We ran r²SCAN on Nb2NiGe (P21/m) and found that its hydrostatic bulk modulus is 189 GPa.

We ran r²SCAN on Ca₃BO₃P (P6₃/mmc, No. 194) and found that its hydrostatic bulk modulus is 69.3 GPa.

When Ta₂Li₂O₃F₆ (P3₁21, No. 152) is calculated with r²SCAN, the hydrostatic bulk modulus is 47.3 GPa.

When Zn₆Mo (Fm3̄m, No. 225) is calculated with r²SCAN, the hydrostatic bulk modulus is 109 GPa.

When Ti4Rh2Pd3 (C2/m) is calculated with r²SCAN, the hydrostatic bulk modulus is 175 GPa.

When Tl₆TeO₁₂ (R3̄, No. 148) is calculated with r²SCAN, the hydrostatic bulk modulus is 136 GPa.

We ran r²SCAN+rVV10 on CuNiBa₂Sb₂ (P6̄m2, No. 187) and found that its hydrostatic bulk modulus is 54.3 GPa.

We ran r²SCAN on Zn₂Rh₂La₃Si₄ (Immm, No. 71) and found that its hydrostatic bulk modulus is 104 GPa.

When Zn₂₀Ir₂Ce (Fd3̄m, No. 227) is calculated with r²SCAN, the hydrostatic bulk modulus is 107 GPa.

When Cu3O2(SeO4) (Cmc21) is calculated with r²SCAN, the hydrostatic bulk modulus is 61.9 GPa.

When InSbTe3 (Pnma) is calculated with r²SCAN+rVV10, the hydrostatic bulk modulus is 16.2 GPa.

When CuSbS₂ (Pnma, No. 62) is calculated with r²SCAN+rVV10, the hydrostatic bulk modulus is 28.4 GPa. As measured, CuSbS2 (Pnma) has a bulk modulus of 49 GPa (single crystal, synchrotron single-crystal XRD in neon).

We ran r²SCAN+rVV10 on Al₂MgTe₂Se₂ (C2, No. 5) and found that its hydrostatic bulk modulus is 36.1 GPa.

When TiTaP₃O₁₂ (R3c, No. 161) is calculated with r²SCAN, the hydrostatic bulk modulus is 80.4 GPa.

We ran r²SCAN on V₁₀Si₆C (P3̄1m, No. 162) and found that its hydrostatic bulk modulus is 214 GPa.

When Nb₂Bi₂SrO₉ (Cmc2₁, No. 36) is calculated with r²SCAN, the hydrostatic bulk modulus is 71.4 GPa.

We ran r²SCAN on SrBa₈ (Cmcm, No. 63) and found that its hydrostatic bulk modulus is 8.8 GPa.

We ran r²SCAN on Hf₂N₂Se (Immm, No. 71) and found that its hydrostatic bulk modulus is 133 GPa.

We ran r²SCAN+rVV10 on C₁₃H₁₂N₄O (P2₁, No. 4) and found that its hydrostatic bulk modulus is 11.2 GPa.

When TaRhB (Cmcm) is calculated with r²SCAN, the hydrostatic bulk modulus is 265 GPa.

When TaIrIn₇O₈ (F4̄3m, No. 216) is calculated with r²SCAN, the hydrostatic bulk modulus is 114 GPa.

When In₂Ca₃P₄ (C2/c, No. 15) is calculated with r²SCAN, the hydrostatic bulk modulus is 39.2 GPa.

When PdZrAs (P6̄2m, No. 189) is calculated with r²SCAN, the hydrostatic bulk modulus is 152 GPa.

When IrBa₂O₄ (I4₁/acd, No. 142) is calculated with r²SCAN, the hydrostatic bulk modulus is 117 GPa.